First-principles data

We ran DFT (r2SCAN) on the KLaTiO4 (100) surface in P4/nmm (5.7 Å film) and found that its electron affinity (EA) is 1.66 eV.
We ran DFT (PBE) on the monoclinic GaAlO3 (001) surface (22.4 Å film) and found that its electron affinity (EA) is 5.51 eV.
We ran HSE06@PBE on the (0001) facet of quartz (silicon(IV) oxide) in P3_221 (5.5 Å film) and found that its electron affinity (EA) is 4.37 eV. In the lab, SiO2 (amorphous) shows an electron affinity of 0.9 eV (300 K, approximate).
When the (110) facet of hawleyite (cadmium(II) sulfide) (4.2 Å film) is calculated with rSCAN, the electron affinity (EA) is 3.90 eV. In experiments on CdS (P63mc), the electron affinity is 4.5 eV (approximate value).
When a sheet of 2H-WS2 in P63/mmc (3 layers) is calculated with HSE06@PBE, the electron affinity (EA) is 3.67 eV. Experimentally, WS2 (R3m) has an electron affinity of 3.62 eV (film, 1 layer, inverse photoemission with UPS).
When the γ-aluminium hydride (010) surface (3.7 Å film) is calculated with DFT (PBE), the electron affinity (EA) is 2.95 eV.
We ran DFT (PBEsol) on the ordered AlP0.5As0.5 (11-20) surface in R3m (3.9 Å film) and found that its electron affinity (EA) is 3.83 eV.
When the ordered Hf0.5Zr0.5Se2 (100) surface in I-4m2 (10.5 Å film) is calculated with DFT (PBE), the electron affinity (EA) is 5.22 eV.
We ran PBEsol+D3(BJ) on the β-sodium tetrahydridoborate (001) surface in P4_2/nmc (5.8 Å film) and found that its electron affinity (EA) is 0.83 eV.
We ran DFT (LDA) on the (0001) surface of beta-Sn3N4 in P63/m (5.2 Å film) (remark: doubtful: the cell's symmetry or starting geometry may have kept it from a lower structure) and found that its electron affinity (EA) is 5.74 eV.
We ran HSE06@PBE on a sheet of BiSbTe3 in C2/m (2 layers) and found that its electron affinity (EA) is 4.16 eV.
We ran DFT (LDA) on a sheet of Sn3SiS8 in C2/m (1 layer) and found that its electron affinity (EA) is 5.71 eV.
When the monoclinic zirconium oxide (001) surface (7.8 Å film) is calculated with DFT (PBEsol), the electron affinity (EA) is 3.29 eV. Experimentally, ZrO2 (phase not stated) has an electron affinity of 2.5 eV.
When the wurtzite magnesium monoxide (11-20) surface (9.9 Å film) is calculated with DFT (LDA), the electron affinity (EA) is 2.94 eV. Experimentally, MgO (Fm-3m) has an electron affinity of 1 eV.
When the (100) surface of SnSi2Ge3 in I-4m2 (8.1 Å film, hydrogen-capped) is calculated with PBE0@PBE, the electron affinity (EA) is 2.88 eV.
We ran rev-vdW-DF2 on a freestanding sheet of Sn2Ge2SeTe3 in Pm (1 layer) (remark: doubtful) and found that its electron affinity (EA) is 3.78 eV.
We ran HSE06@PBE on the ZrSnS4 (110) surface in Imma (10.2 Å film) and found that its electron affinity (EA) is 4.72 eV.
We ran DFT (LDA) on the (100) surface of In3GaTe4 in I-42m (8.3 Å film) and found that its electron affinity (EA) is 4.71 eV.
When a thin film exposing the (001) face of yttrium(III) nitride (about 12 Å thick) is calculated with DFT (LDA), the electron affinity (EA) is 3.43 eV.
We ran optB86b-vdW on the chalcopyrite CGSe (110) surface in I-42d (10.1 Å film) and found that its electron affinity (EA) is 4.46 eV. As measured, CuGaSe2 (I-42d) has an electron affinity of 4 eV.
We ran DFT (PBEsol) on the CdMnS2 (100) surface in Pmn2_1 (8.2 Å film) and found that its electron affinity (EA) is 4.22 eV.
When the (11-20) surface of akimotoite (MgSiO3) in R-3 (9.4 Å film) is calculated with HSE06@PBE, the electron affinity (EA) is 2.46 eV.
We ran DFT (LDA) on a freestanding sheet of MnP2SnSe5S and found that its electron affinity (EA) is 4.51 eV.
When the (110) surface of GeSiO4 in C2221 (15.0 Å film) is calculated with HSE06@PBE, the electron affinity (EA) is 3.79 eV.